Computed values

At the r²SCAN level, BaC$_2$Ca$_2$F$_2$O$_6$ [Cmcm, No. 63] shows a volume of 13.2 Å^3/atom. Experimentally, it has a volume of 13.27 Å³/atom (diffraction).
At the r²SCAN level, the (201) surface of ZrTi3N4 [Cmmm] shows an electron work function of 2.51 eV.
At the r²SCAN level, Al$_9$CoNiRb [P$\bar{6}$m2, No. 187] shows a volume of 17.8 Å^3/atom.
At the the study of doping limits (r²SCAN, against HSE06's band edges) level, ClKO$_2$ [Cmcm, No. 63] shows an n-type doping limit (E$_{CBM}$ − E$_F$) of 2.61 eV and a p-type pinning energy relative to the VBM of -0.27 eV.